Calculated properties

compound; space group; case; experiment; functional; remark; result
SiGe; C2/c; -; -; r2SCAN; -; shortest distance between non-H atoms 2.316 Å
Pt2GeSi; Pmn2_1; (100) facet, t_film = 3.7 Å; -; optB88-vdW; doubtful: it includes the strain energy of another functional's geometry; surface formation energy 0.97 J/m^2
NbMoS4; Pmma; -; -; PBE+D2; doubtful; average DOS within approximately ±0.4 eV of the Fermi level 0.451 states/eV per atom
schiavinatoite (BNbO4); -; (110) facet, t_film = 4.4 Å; -; HSE06@PBE; -; calculated VBM–CBM gap 4.54 eV
In3GaTe4; I-42m; Fe replacing Ga, on 1 of 4 sublattice sites; -; SevenNet-l3i5 (machine-learned potential); -; energy of substitution 1.03 eV
anatase-type SnO2; -; -; SnO2 (phase not stated): density 6950 kg/m³ (tetragonal); LDA; -; "a-axis length 3.979 Å; cell parameter along the c axis 10.21 Å; density 6.194 g cm⁻³; average distance from each atom to its closest neighbor 2.047 Å; minimum nearest-neighbour distance 2.047 Å"
AgAu4In5; Pm; -; -; r2SCAN; -; "density 11.21 g cm⁻³; average distance from each atom to its closest neighbor 2.794 Å; a-axis length 6.837 Å; b-axis length 4.030 Å; cell parameter along the c axis 8.314 Å; β (conventional cell) 108.1 degrees"
Mg3Sb2; P-3m1; -; a = 4.562, c = 7.229 Å (trigonal, CaAl2Si2-type, 299.45 K, synchrotron powder XRD); r2SCAN; -; "a-axis length 4.568 Å; cell parameter along the c axis 7.241 Å"
WMoTe4; Pmmn; isolated sheet, number of layers: 1; -; rVV10; -; ΔE_f 0.03 eV atom⁻¹
NaSbSSe; R3m; (11-20) surface, 6.1 Å film; -; HSE06@PBE; -; EA 3.84 eV
GaBAl2N4; Pm; -; -; PET-OMat-S (machine-learned potential); -; max. Γ phonon freq. (computed cell) 900.1 cm-1
Ta3WN4; P-6m2; -; -; r2SCAN; -; "a-axis length 2.929 Å; cell parameter along the c axis 11.49 Å"
Ga3PAs2; P3m1; (11-20) facet, t_film = 7.9 Å; -; PBE; -; valence band maximum below the vacuum level 4.97 eV
TaAsP; C2/m; (010) facet, t_film = 6.7 Å; -; r2SCAN; -; work function 4.71 eV
GePb2; I-4m2; (100) surface, 7.0 Å film; -; PBE; -; average DOS within approximately ±0.2 eV of the Fermi level 0.265 states/eV per atom
NbSbO5; Cc; neutral missing Nb atom, 28 atoms/cell; -; PBE0@PBE; doubtful; calculated widest band gap in the vicinity of the Fermi level 2.209 eV